monoclinic Ca2MgN2 [P21/c] by r2SCAN meta-GGA -> magnetization M 0.00 μB per atom
tetragonal BiKO6Ti2 [I4mm] by r2SCAN meta-GGA -> modulus of rigidity 32 GPa, E 83 GPa; vs measured: BiKO6Ti2 (alloy, P4mm): Young's modulus = 120 GPa (dynamic mechanical analysis)